ordered Ge0.25Si0.75C [P3m1], +1.5% uniaxial strain along [0001]
functional: HSE06@PBE
theoretical smallest direct gap: 4.341 eV

VInN2Cl2 [Cm]
functional: PBE+D3(BJ)
remark: doubtful
m_h* (harmonic average over directions): 2.515 mₑ

TaVO4 [R-3m]
functional: PET-OMat-S+D3(BJ) (machine-learned potential)
VRH shear modulus G: 119.6 GPa
VRH-averaged elastic modulus E: 309.9 GPa
c11: 431.8 GPa
c12: 145.9 GPa
c13: 196.9 GPa
c33: 333.6 GPa

rock-salt ZnTe [Fm-3m]
functional: SCAN
volume: 22.9 A^3/atom
experiment: ZnTe (F-43m): volume = 28.22 Å³/atom (diffraction)

LaYSc8Ga2N12 [C2/m]
functional: r²SCAN
remark: doubtful
m_h* (harmonic average over directions): 0.490 mₑ

ordered Cu2Sb0.5As0.5 [P4mm]
functional: PET-OMAD-S (machine-learned potential)
volume: 14.8 A^3/atom

Bi2SSeTe [R3m]
functional: PBE+D3(BJ)
ΔE_f: -0.38 eV/atom

WOS [Cmmm]
functional: vdW-DF-C09
density of states within about 0.2 eV of the Fermi energy: 0.403 states/eV per atom

TiWO4 [Cmmm], +1% biaxial strain in the (010) plane
functional: PET-OMat-S (machine-learned potential)
remark: doubtful: it relaxed to a cell whose proportions differ from the given one's by over 8%
strain energy E_s: 3.461 meV/atom
average in-plane stress (σ_xx + σ_yy)/2 (tensile > 0): 4.597 GPa

Ag2ScBaSb4 [P4mm]
functional: PET-OMAD-S (machine-learned potential)
volume: 25.4 A^3/atom

Cu7GeO8 [Cm]
functional: rev-vdW-DF2
theoretical band gap: 0.00 eV

ordered SrHf0.5Zr0.5O3 [I4/m]
functional: SevenNet-0 (machine-learned potential)
lowest optical-branch frequency at the BZ center (negative for an imaginary mode): -82.86 1/cm

In2B4N3P3 [Amm2], at 2 GPa
functional: PBE+D3(BJ)
d_max from In to its first coordination shell: 2.214 angstrom
volume change: -5.003 %

TaScO4 [I4_1/a], +2.25% shear strain between [110] and [001]
functional: r²SCAN
avg. NN distance r_NN: 1.941 angstrom
shortest O nearest-neighbour distance: 1.896 angstrom
d_max from O to its first coordination shell: 1.900 angstrom

Cu4Cd4AsP3 [P-43m], on the lattice of Cu4Zn4AsP3
functional: r²SCAN
density of states within about 0.4 eV of the Fermi energy: 0.032 states/eV per atom

GaTiTaO6 [P42nm], at 7.5 GPa
functional: PBE
lattice constant a: 4.619 angstrom
lattice parameter c: 9.003 angstrom
crystallographic density D_x: 6.821 g/cm³
avg. NN distance r_NN: 1.964 angstrom
shortest Ta nearest-neighbour distance: 1.983 angstrom
d_max from Ta to its first coordination shell: 1.989 angstrom